DFT results

1. AgMn2AlO4 (I-42m): r²SCAN (remark: not the ground state) formation enthalpy -1.96 eV/atom
2. SrHfIrAl (F-43m, no. 216): SCAN hole effective mass (harmonic mean over directions) 0.328 m_e
3. brookite titanium dioxide: PET-OMat-S+D3(BJ) (machine-learned potential) volume per atom 10.8 Å^3/atom [expt.: volume 10.72 Å³/atom (diffraction)]
4. Zn3Se2Te (Imm2, no. 44): WC wavenumber of the lowest-lying optical phonon at the Brillouin zone centre (negative if imaginary) 52.37 cm-1
5. TiNiCuIn (F-43m, no. 216): GGA-PBEsol density of electronic states g(E) within roughly 0.2 eV on either side of the Fermi level 0.511 states/eV per atom, ⟨v_F⟩ 3.174 10⁵ m/s, Voigt–Reuss–Hill shear modulus 50.28 GPa, VRH Young's modulus 135.9 GPa, elastic constant C11 183.7 GPa, elastic constant C12 136.5 GPa
6. Ti3S2Se4 (P3m1, no. 156): r²SCAN+D3(BJ) (remark: without LO-TO splitting) top zone-centre optical mode 366 cm-1
7. SrCu3Zn2 (P6/mmm): r²SCAN formation enthalpy -0.14 eV/atom
8. ordered Cs2CaTe1.5S0.5 (Cm, no. 8), shear strain of +4.5% between the [001] and [010] directions: PBEsol+D3 calculated minimum vertical band gap 2.373 eV
9. MnRh2Ti (Fm-3m): GGA-PBEsol density of electronic states g(E) within roughly 0.2 eV on either side of the Fermi level 0.343 states/eV per atom, ⟨v_F⟩ 3.631 10⁵ m/s, spin polarization near the Fermi level -19.23 %, largest atomic spin magnetic moment 3.753 μB
10. L12 Pt3Ni (Pm-3m): HISS (remark: doubtful) volume per atom 14.3 Å^3/atom
11. RuAl7 (Cmmm): HSE (remark: without LO-TO splitting) top zone-centre optical mode 372 cm-1
12. ordered Sc0.6Ga0.2Al0.2N (R3m, no. 160), [0001] axis strained uniaxially by -3%: r²SCAN average Poisson strain 0.817 %
13. ordered W1.5Mo0.5Co (Fmm2, no. 42): GGA-PBEsol density of electronic states g(E) within roughly 0.2 eV on either side of the Fermi level 0.872 states/eV per atom, Voigt–Reuss–Hill shear modulus 149.3 GPa, VRH Young's modulus 386.7 GPa, intraband plasma frequency ω_p (isotropic average) 3.678 eV, ρ_0λ averaged over transport directions 10.59 10⁻¹⁶ Ω m², Poisson's ratio (Voigt–Reuss–Hill average) 0.295
14. LaTi2Rh2 (Fmmm, no. 69): GGA-PBEsol (remark: doubtful: it relaxed to a cell whose proportions differ from the given one's by over 8%) density of electronic states g(E) within roughly 0.4 eV on either side of the Fermi level 0.896 states/eV per atom
15. LuZr3N4 (Pm-3m, no. 221): WC volume per atom 12.0 Å^3/atom
16. platinum diantimonide (Fm-3m, no. 225): MACE-MPA-0 (machine-learned potential) (remark: without LO-TO splitting) top zone-centre optical mode 118 cm-1 [expt.: PtSb2 (Pa-3): highest zone-centre phonon 202 cm⁻¹ (single crystal, 295 K, far-infrared reflectivity)]